Computed values

| Formula | Space group | System | Theory | Remark | Result | observed |
|---|---|---|---|---|---|---|
| A-La2O3 | - | - | DFT-HSE06 | - | average volume per atom 16.3 Å³/atom | La2O3 (Ia-3): volume = 18.62 Å³/atom (diffraction) |
| AgF6KZr | No. 149 | Br(F) defect, 8.33% Br | DFT-HSE06 | - | calculated largest gap near E_F 4.787 eV; calculated gap between the highest occupied and lowest unoccupied levels 4.787 eV | - |
| NpO2 | Fm-3m | (110) surface, 9.4 Å film | TASK | doubtful | workfunction 2.29 eV | - |
| 6H-BaO3Ru | No. 194 | Mn(Ru) defect (site 2 of 2), 1 in 6 | DFT-r2SCAN | doubtful: the cells may be in different spin or electronic states, so their differences needn't come from the stated change | DOS near E_F (about ±0.4 eV) 0.263 states/eV per atom | - |
| AgBaBiSr (110) | No. 216 | 8.6 Å film | DFT-PBEsol | doubtful | workfunction 2.87 eV | - |
| Y2RhPt5 | Pbam | neutral Pt vacancy (site 2 of 3), 32-atom cell, from the pure elements | DFT-r2SCAN | - | E_form 1.77 eV | - |
| rhombohedral Co17Y2 | - | - | DFT-r2SCAN | - | DOS near E_F (about ±0.4 eV) 0.935 states/eV per atom; spin polarization P close to the Fermi level -68.45 %; maximum local spin moment 1.954 Bohr magnetons | - |
| Ag14AuZn | No. 38 | - | DFT-HSE06 | - | DOS near E_F (about ±0.4 eV) 0.216 states/eV per atom | - |
| InIrY2 | No. 123 | - | DFT-PBEsol | - | wavenumber of the lowest-lying optical phonon at the Brillouin zone centre (negative if imaginary) 79.50 1/cm | - |
| AlCrF6 | No. 148 | Pb(Al) defect, 1 in 4 | DFT-HSE06 | - | calculated largest gap near E_F 2.519 eV; calculated gap between the highest occupied and lowest unoccupied levels 1.370 eV; M_tot per cell 11 Bohr magnetons; maximum local spin moment 2.851 Bohr magnetons | - |
| Cu2ZnCl4 | I-42m | - | SOGGA | - | average electron effective mass 0.33 m_0 | - |
| Os2Si2Y (100) | No. 139 | 4.1 Å film | DFT-HSE06 | doubtful: it includes the strain energy of another functional's geometry | surface energy per unit area 2.65 J/m² | - |
| Ag3CaIn (100) | No. 107 | 10.3 Å film | HISS+SOC | - | DOS near E_F (about ±0.2 eV) 0.423 states/eV per atom | - |
| Nb6PtAl | Pm-3 | - | DFT (LDA) | - | DOS near E_F (about ±0.4 eV) 1.187 states/eV per atom | - |
| Br5PRb2 (100) | No. 107 | 11.6 Å film | DFT-PBEsol | - | EA 3.47 eV | - |
| YAgW2O8 | C2/m | neutral W vacancy (6-fold site), 24-atom cell, from the pure elements | r2SCAN+rVV10 | - | E_form 12.45 eV | - |
| Pt5Pd3 | P4/mmm | (110) surface, 7.8 Å film | DFT-r2SCAN | - | ⟨d_NN⟩ 2.720 Å; film thickness measured between the outermost atomic centers 5.984 Å; closest atom–atom distance 2.676 Å | - |
| Fe2GaMn (010) | No. 71 | 4.0 Å film | DFT-PBEsol | - | surface energy per unit area 2.30 J/m² | - |
| CuSiY (11-20) | No. 194 | 6.1 Å film | DFT-HSE06 | - | workfunction 4.17 eV | - |
| ordered Ta0.75Nb0.25O2F | No. 25 | - | DFT-PBEsol | - | formation energy -3.00 eV/atom | - |
| CuScSe2 (11-20) | No. 156 | 15.5 Å film | rMS-RPBEl | - | ionization potential (IP) 4.68 eV | - |
| ZrCoSiGe | R3m | As substituting for Si, 25% As | PBEsol+DMFT | - | largest lasting magnetic moment of any d shell in the paramagnetic regime 0.122 Bohr magnetons; max. instantaneous d moment 1.335 Bohr magnetons | - |
| ordered HfSi0.5Ge0.5O4 | No. 119 | - | MACE-MPA-0 (machine-learned potential) | - | average volume per atom 11.4 Å³/atom | - |
| As2CaCo2 (100) | No. 129 | 6.1 Å film | DFT (LDA) | - | workfunction 3.93 eV | - |
| ordered HgS0.4Se0.4Te0.2 (100) | No. 119 | 4.3 Å film | DFT-HSE06 | - | EA 4.00 eV | - |
| Ga2MgO6Sn | No. 146 | neutral Sn(Mg) defect, 40-atom cell | SCAN | - | calculated largest gap near E_F 2.462 eV; calculated gap between the highest occupied and lowest unoccupied levels 0.646 eV | - |
| In3Ga2Al3P8 | Pm | Tl substituting for In (site 2 of 3), 16.7% Tl | DFT-HSE06 | - | lattice parameter a 6.901 Å; b-axis length 3.984 Å; c 13.25 Å; mean dopant–neighbour distance over the 4 closest atoms 2.548 Å; relative variation of the volume per atom 0.338 % | - |
| Ba8CuPd3 | No. 166 | neutral Pd(i) defect, 24-atom cell | DFT-r2SCAN | - | DOS near E_F (about ±0.4 eV) 0.670 states/eV per atom | - |
| BGaIn2Sb4 | No. 25 | - | DFT-HSE06 | - | DOS near E_F (about ±0.4 eV) 0.027 states/eV per atom | - |
| SrAl2As2 | P63/mmc | neutral As vacancy, 40-atom cell, from the pure elements | SevenNet-0+D3(BJ) (machine-learned potential) | - | E_form 2.58 eV | - |
| PbSe2Zn | No. 123 | - | DFT-r2SCAN | - | ρ_calc 7.274 g/cm^3; ⟨d_NN⟩ 2.898 Å; average bond length from Pb to its 6 closest atoms 2.907 Å; average bond length from Zn to its 6 closest atoms 2.907 Å | - |
| L12 CrPt3 | Pm-3m | Sn substituting for Pt, 1 in 24 | DFT-PBEsol | doubtful | M_tot per cell 23.14 Bohr magnetons | - |